Pd6Sn2Ge (space group P-6) | r²SCAN | magnetic moment 0.0 μ_B/atom
Au2Al (space group Pnma) | r²SCAN | magnetic moment 0.0 μ_B/atom
C18H16N4S2 (space group P21/c) | HSE06+D3 | magnetic moment 0.0 μ_B/atom
Hf4Fe4Ge3Si4 (space group I4/mmm) | r²SCAN | magnetic moment 0.0 μ_B/atom
PtSc2S4 (space group Immm) | r2SCAN+rVV10 | magnetic moment 0.0 μ_B/atom
BiCuNi2O6 (space group Pnma) | r2SCAN+U+rVV10 | magnetic moment 0.0 μ_B/atom
MnTh2N3 (space group Immm) | r²SCAN | magnetic moment 0.0 μ_B/atom
Zn3In2O4 (space group P-3m1) | r²SCAN | magnetic moment 0.0 μ_B/atom
Li3CuBeS3 (space group Cm) | r²SCAN | magnetic moment 0.0 μ_B/atom
MnFeAl2Rh4O12 (space group P-6m2) | r2SCAN+U | magnetic moment 0.0 μ_B/atom
SrZnTe2 (space group P212121) | r²SCAN | magnetic moment 0.0 μ_B/atom
CrGa4Ge (space group C2) | r²SCAN | magnetic moment 0.0 μ_B/atom
AgNiFeHfO5 (space group Pmn21) | r2SCAN+U | magnetic moment 0.0 μ_B/atom
CuFeO2 (space group R-3) | HSE06 (remark: the magnetic order is undecided) | magnetic moment 0.0 μ_B/atom [lab value: CuFeO2 (delafossite, rhombohedral, R-3m): saturation moment per atom 1.25 μB (powder, in a saturating field, 8 K, pulsed-field magnetization)]
Mg5CrAs4 (space group P3m1) | r2SCAN+rVV10 | magnetic moment 0.0 μ_B/atom
CrMo4O15 (space group P1) | r2SCAN+rVV10 | magnetic moment 0.0 μ_B/atom
SrZnS2 (space group Pmn21) | r²SCAN | magnetic moment 0.0 μ_B/atom
BaSiBi2 (space group P21) | r²SCAN | magnetic moment 0.0 μ_B/atom
ZrNiAg2 (space group P21/m) | r²SCAN | magnetic moment 0.0 μ_B/atom
Co2FeRuS5 (space group I-4m2) | r2SCAN+rVV10 | magnetic moment 0.1 μ_B/atom
NiP (space group Cmc21) | r²SCAN | magnetic moment 0.0 μ_B/atom
BaGa2MoS6 (space group P1) | r²SCAN | magnetic moment 0.0 μ_B/atom
GdFe5Al4 (space group Pmmm) | r²SCAN | magnetic moment 0.4 μ_B/atom
Fe7CoAlSn (space group R3m) | r²SCAN | magnetic moment 1.9 μ_B/atom
PO2 (space group Cm) | r2SCAN+rVV10 | magnetic moment 0.0 μ_B/atom
CdSn2As2 (space group C2) | r2SCAN+rVV10 | magnetic moment 0.0 μ_B/atom
MgInN (space group P4/nmm) | r²SCAN | magnetic moment 0.0 μ_B/atom
Rh3Si (space group Pmma) | r²SCAN (remark: the magnetic order is undecided) | magnetic moment 0.3 μ_B/atom
La3Y2Si5 (space group Cmcm) | r²SCAN (remark: the magnetic order is undecided) | magnetic moment 0.1 μ_B/atom
TiMo2Fe2Ru4Zn2Sb (space group I4/mmm) | r²SCAN | magnetic moment 0.0 μ_B/atom
Gd2VO5 (space group C2/c) | r2SCAN+U | magnetic moment 0.0 μ_B/atom
Ga4O5 (space group Pc) | r²SCAN | magnetic moment 0.0 μ_B/atom